{"compound": "HgZnS2", "space_group": "R3m", "system": "(0001) plane strained biaxially by +3%, remaining dimensions unchanged", "method": "PET-OMat-S (machine-learned potential)", "ΔE vs. the undeformed cell [meV per atom]": 15.87, "direction-averaged in-plane stress σ_ip (positive for tension) [GPa]": 3.376}
{"compound": "Mo2Se3Te", "space_group": "P3m1", "system": "-0.75% biaxial strain in the (0001) plane", "method": "PBE+D3(BJ)", "calculated minimum direct band gap [eV]": 1.198, "observed": "Mo2Se3Te (alloy, P63/mmc): optical gap 1.42 eV (1 layer, photoluminescence peak)"}
{"compound": "Mg2GeTiO6", "space_group": "Cc", "method": "DFT (LDA)", "remark": "doubtful: it includes the strain energy of another functional's geometry", "ΔE_f [eV/atom]": -2.78}
{"compound": "V6FePd", "space_group": "Pm-3", "method": "DFT (PBE)", "ΔE_f [eV/atom]": -0.16}
{"compound": "beta′-MgAg", "method": "DFT (PBE)", "B_0 [GPa]": 64, "observed": "bulk modulus 65.5 GPa (beta', single crystal, 300 K, from single-crystal elastic constants)"}
{"compound": "CdZnSiO4", "space_group": "Pmc2_1", "method": "CHGNet 0.3.0 (machine-learned potential)", "lowest zone-center optical phonon frequency (negative if imaginary) [cm^-1]": 42.51}
{"compound": "TaAgAl2", "space_group": "I4/mmm", "method": "DFT (PBE)", "density [g/cm^3]": 8.485, "mean nearest-neighbor separation [Å]": 2.834, "unit-cell edge length a [Å]": 4.194, "c-axis lattice parameter [Å]": 7.627, "⟨d_NN⟩ (Ag site, 12-fold coordination) [Å]": 2.878}
{"compound": "beta-silicon(IV) bromide", "system": "+1.5% strain along [001], no Poisson relaxation", "method": "hybrid DFT (HSE06)", "calculated bandgap energy [eV]": 5.31}
{"compound": "indium gallium zinc oxide", "space_group": "R3m", "system": "+3% strain along [0001], no Poisson relaxation", "method": "DFT (PBEsol)", "mean nearest-neighbor separation [Å]": 2.010, "d_min(In–first shell) [Å]": 2.210, "longest center-to-vertex distance in the In coordination polyhedron [Å]": 2.211}
{"compound": "Sn3Ge5C2", "space_group": "Imm2", "system": "biaxial ε_∥ = +1.5%, (001) plane", "method": "MACE-MPA-0 (machine-learned potential)", "mean atomic volume [Å³/atom]": 21.6}
{"compound": "ScAuZn", "space_group": "Cmcm", "method": "PET-OMat-S (machine-learned potential)", "lowest zone-center optical phonon frequency (negative if imaginary) [cm^-1]": 57.69}
{"compound": "TiCo", "space_group": "Pm-3m", "system": "biaxial ε_∥ = -4.5%, (001) plane", "method": "DFT (PBEsol)", "remark": "doubtful", "D(E) averaged from about 0.2 eV below to about 0.2 eV above E_F [states/eV per atom]": 1.287, "mean Fermi velocity ⟨v_F⟩ [10⁵ m/s]": 2.956, "ΔE vs. the undeformed cell [meV per atom]": 20.49, "direction-averaged in-plane stress σ_ip (positive for tension) [GPa]": -4.899}
{"compound": "Cs2PtAuO6", "space_group": "Fm-3m", "method": "DFT (PBE)", "D(E) averaged from about 0.2 eV below to about 0.2 eV above E_F [states/eV per atom]": 1.242}
{"compound": "MgSiO3", "space_group": "Ibam", "method": "MACE-MPA-0+D3(BJ) (machine-learned potential)", "remark": "without LO-TO splitting", "highest Γ-point phonon frequency [cm^-1]": 1093, "observed": "MgSiO3 (R-3): highest zone-centre phonon 802 cm⁻¹ (powder, 293 K, Raman spectroscopy)"}
{"compound": "RuCoNiSi6", "space_group": "P3m1", "system": "(0001) plane strained biaxially by +3%, remaining dimensions unchanged", "method": "DFT (PBE)", "D(E) averaged from about 0.2 eV below to about 0.2 eV above E_F [states/eV per atom]": 0.387}
{"compound": "V2WTiO8", "space_group": "Pm", "method": "DFT (PBE)", "⟨d_NN⟩ (V site, 6-fold coordination) [Å]": 1.979}